First-principles data

DFT (r2SCAN) run on wurtzite magnesium selenide finished: electronic permittivity by r2SCAN = 4.24 [experiment: MgSe (rock salt, Fm-3m): electronic permittivity 5.9]
DFT (r2SCAN) run on HgTl₂GeTe₄ in I4̄2m finished: electronic permittivity by r2SCAN = 14.04
DFT (r2SCAN) run on Hg₃BiSe₄I in P6₃mc finished: electronic permittivity by r2SCAN = 8.08
DFT (r2SCAN) run on post-aragonite calcium carbonate finished: electronic permittivity by r2SCAN = 3.03 [experiment: CaCO3 (calcite, R-3c): electronic permittivity 2.182 (along c, extrapolated from visible refractive index, refractive index dispersion)]
DFT (r2SCAN) run on akimotoite (MgSiO3) in R-3 finished: electronic permittivity by r2SCAN = 3.00 [experiment: MgSiO3 (Pbca): electronic permittivity 2.69 (along b, 60 K, polarised infrared reflectance)]
DFT (r2SCAN) run on Ca5ZnO6 in C2/m finished: electronic permittivity by r2SCAN = 3.74
DFT (r2SCAN) run on aluminum(III) oxide in Cc finished: electronic permittivity by r2SCAN = 2.53 [experiment: Al2O3 (phase not stated): electronic permittivity 3.1 (from n squared)]
DFT (r2SCAN) run on magnesium metagermanate in R3̄c finished: electronic permittivity by r2SCAN = 3.50
DFT (r2SCAN) run on lithium thulium oxide in I4₁/amd finished: electronic permittivity by r2SCAN = 3.51
DFT (r2SCAN) run on GeO2 in Fd-3m finished: electronic permittivity by r2SCAN = 3.41 [experiment: GeO2 (P42/mnm): electronic permittivity 4.4 (along c)]
DFT (r2SCAN) run on bismuth sesquioxide in C2/c finished: electronic permittivity by r2SCAN = 6.80
DFT (r2SCAN) run on SnCa₂S₄ in Cmmm finished: electronic permittivity by r2SCAN = 4.93